Simulation summary

[PET-OMat-S (machine-learned potential)] NiPtPd2Ge2 in P-6m2: volume = 14.8 Å³/atom
[SevenNet-l3i5 (machine-learned potential)] L12 NiFe3: shear modulus (Hill average) = 57.37 GPa, Young's modulus (Hill average) = 152.7 GPa, elastic constant C11 = 178.5 GPa, elastic constant C12 = 136.6 GPa, elastic constant C44 = 109.4 GPa, Poisson's ratio (Hill average) = 0.331
[GFN1-xTB (tight binding)] WMo3S8 in Pmm2 (remark: doubtful: it relaxed to a cell whose proportions differ from the given one's by over 8%): calculated smallest direct gap = 1.248 eV
[DFT-PBEsol] CoSi2 in P-3m1, on the lattice of CoGe2: density of states within about 0.2 eV of the Fermi level = 0.653 states/eV per atom, largest spin moment on one atom = 0.000 μB
[PET-MAD-S 1.6 (machine-learned potential)] HfC in P63/mmc, relaxed from the NiAs structure type: elastic Debye temperature = 434.4 K [measured: HfC (Fm-3m): Debye temperature 553 K (from elastic constants, per gram-atom basis, average or preferred value)]
[DFT (LDA)] vacancy-ordered double perovskite SnCs2Br6 in Fm-3m: bulk modulus = 21 GPa [measured: bulk modulus 11 GPa (powder, synchrotron X-ray diffraction to 20 GPa)]
[DFT-PBEsol] InGaAs2 in P3m1, +1.6% biaxial strain in the (0001) plane: calculated band gap = 0.00 eV [measured: Ga0.5In0.5As (alloy, F-43m): band gap 0.72 eV (polycrystal, 300 K, direct, n = 5e16 to 2.5e18 cm-3, photoconductivity)]
[DFT-PBEsol] Sn2NiAg5 in Pm: formation energy = -0.01 eV/atom
[MACE-MPA-0 (machine-learned potential)] Pb2TeS in P4/mmm: lowest optical phonon at the zone centre (negative if imaginary) = -91.77 cm⁻¹
[GFN1-xTB (tight binding)] AlGa6P3As4 in R3m (remark: without LO-TO splitting): highest zone-center phonon = 343 cm-1
[SCAN] B2 WMo in Pm-3m: density of states within about 0.2 eV of the Fermi level = 0.434 states/eV per atom, mean Fermi velocity = 6.915 10⁵ m/s
[PET-MAD-S 1.6 (machine-learned potential)] hexagonal YSi2, constrained to the YGa2 lattice: shear modulus (Hill average) = 13.76 GPa, Young's modulus (Hill average) = 38.51 GPa, elastic constant C11 = 87.74 GPa, elastic constant C12 = 79.27 GPa, elastic constant C13 = 32.49 GPa, elastic constant C33 = 111.0 GPa
[DFT (r2SCAN)] Bi2AuAgK4 in C2/m, (100) in-plane biaxial strain of +1% (remark: doubtful): electron effective mass = 0.28 m_e
[DFT (LDA)] B2NP in P-6m2 (remark: without LO-TO splitting): highest zone-center phonon = 1376 cm-1
[DFT-PBEsol] ZnSnSeTe in P4/mmm: calculated band gap = 0.00 eV
[r²SCAN+D3(BJ)] In2Sc5YN8 in R3m: hole mass (harmonic mean over directions) = 0.441 m_e